Calculated properties

compound, symmetry, system, method, remark, result, expt.
Cl2NbP2Sb, P-6m2, -, PBE+D3(BJ), -, volume 23.7 Å³ per atom, -
Ge2HfO6Zr, Pmm2, -, r²SCAN, -, calculated band gap 1.67 eV, -
PtPd4RuSi3, Pm, -, SevenNet-0 (machine-learned potential), -, shear modulus (Hill average) 22.54 GPa; Young's modulus (Hill average) 64.61 GPa, -
B3N4Sc, Imm2, -, PET-MAD-S 1.6 (machine-learned potential), doubtful: it includes the strain energy of another functional's geometry, energy of formation -0.60 eV per atom, -
S5Te3W4, Pm, under 1 GPa pressure, PBE+D3(BJ), -, lattice constant a 5.635 Å; lattice constant b 3.263 Å; lattice constant c 12.75 Å; density 9.057 g/cm³; mean distance to the nearest neighbour 2.486 Å; shortest distance from W to its first shell of neighbours 2.387 Å, -
GeN4Pb2Zr, Cm, -, GGA-PBEsol, -, volume 16.2 Å³ per atom, -
GaO7ScSi2, C2, fixed ScInSi2O7 cell, GGA-PBE, -, calculated smallest direct gap 3.503 eV, -
zinc-blende GaN, -, "+2.4% (110) biaxial strain, out-of-plane dimension fixed", Tersoff (force field), -, lowest optical phonon at the zone centre (negative if imaginary) 727.7 cm⁻¹, -
Pb5S2Se3, R-3m, -, PET-OMat-S (machine-learned potential), -, shear modulus (Hill average) 24.11 GPa; Young's modulus (Hill average) 61.75 GPa; elastic constant C11 77.80 GPa; elastic constant C12 26.24 GPa; elastic constant C13 37.20 GPa; elastic constant C33 65.68 GPa, -
MoReS2Te2, P3m1, -, PBE+D3(BJ), -, energy of formation -0.34 eV per atom, -
Co3Nb2Ta, Cm, -, LDA, -, density of states within about 0.4 eV of the Fermi level 1.038 states/eV per atom, -
rock-salt MgO, -, -1.5% isotropic strain within the (111) plane, LDA, -, volume 8.8 Å³ per atom, unstrained MgO (Fm-3m): volume = 9.33 Å³/atom (diffraction)
C5GeSi5Sn, Cm, -, GGA-PBEsol, -, volume 12.7 Å³ per atom, -
PbSrZr2O6, Amm2, on the lattice of BaSrZr2O6, vdW-DF2, -, mean electron mass 1.19 electron masses, -
MgCr4O8, F-43m, -, LDA, doubtful: it includes the strain energy of another functional's geometry, energy of formation -2.25 eV per atom, -
Fe2Si3, P-4c2, -, r²SCAN+rVV10, doubtful: it includes the strain energy of another functional's geometry, energy of formation -0.21 eV per atom, -